DFT results

Al2NP (P3m1) by BLYP => ΔEf -0.94 eV per atom
Nb3Hf5C8 (P4/mmm) by revPBE => density of states N(E) averaged over approximately EF ± 0.4 eV 0.239 states/eV per atom
Cr (Im-3m), (110) surface, 10.1 Å film by RPBE (remark: doubtful: it includes the strain energy of another functional's geometry) => surface energy 3.04 J/m2; vs expt.: Cr (bcc, Im-3m): mean surface energy = 2.2 J/m²
IrNa4O4 (001) (I4/m), 9.4 Å thick film by PBEsol => surface energy 0.50 J/m2
Heusler FeCo2Ge (Fm-3m), (110) surface, 8.0 Å film by PBEsol => E_vac − EF 4.83 eV
Li4NH (lithium nitride hydride) (I4_1/a) by PET-MAD-S 1.6 (machine-learned potential) => average volume per atom 9.6 Å3/atom; vs expt.: volume = 9.79 Å³/atom (293 K, diffraction)
Zr2Hf3S9Se (Cm), phosphorus-on-sulfur substitution (site 4 of 9), substituted fraction x = 1/18 by rVV10 => unit-cell edge length a 32.07 angstrom, b 3.685 angstrom, unit-cell edge length c 5.847 angstrom, average of the 3 shortest interatomic distances from the doping site 2.577 angstrom, volume change per atom -0.787 %
Ti (titanium) (P6/mmm), (0001) slab, 4.7 Å thick film by PBE => ⟨dNN⟩ 2.599 angstrom, extent of the slab's atomic coordinates along the surface normal 2.518 angstrom, shortest interatomic distance d_min 2.518 angstrom
MoW2N3 (P-6m2), tantalum-on-tungsten substitution, substituted fraction x = 1/8 by PBE (remark: doubtful: it includes the strain energy of another functional's geometry) => energy of substitution -2.30 eV
SnTiBa2O6 (P4/mmm) by PBE => average volume per atom 13.9 Å3/atom
Cu (copper), slab model of the (110) surface, thickness t ≈ 8 Å by MS2 (remark: doubtful) => density of states N(E) averaged over approximately EF ± 0.2 eV 0.391 states/eV per atom
Ga2InAs3 (010) (Imm2), 6.2 Å thick film by r²SCAN => ⟨dNN⟩ 2.478 angstrom, extent of the slab's atomic coordinates along the surface normal 4.754 angstrom, shortest interatomic distance d_min 2.447 angstrom
MnVBe (010) (Ama2), 7.7 Å thick film by PBEsol (remark: doubtful) => E_vac − EF 4.34 eV
SnS2 (tin disulfide) (I-42d), (110) slab, 10.8 Å thick film by PBE+D3 (remark: doubtful: it includes the strain energy of another functional's geometry) => surface energy 0.69 J/m2
Na4SnS4 (sodium tetrathiostannate) (P-42_1c), (001) slab, 13.9 Å thick film by HSE06@PBE => computed minimum direct band gap 3.110 eV
AlGaN2 (Pmc2_1) by MACE-MPA-0 (machine-learned potential) => average volume per atom 11.2 Å3/atom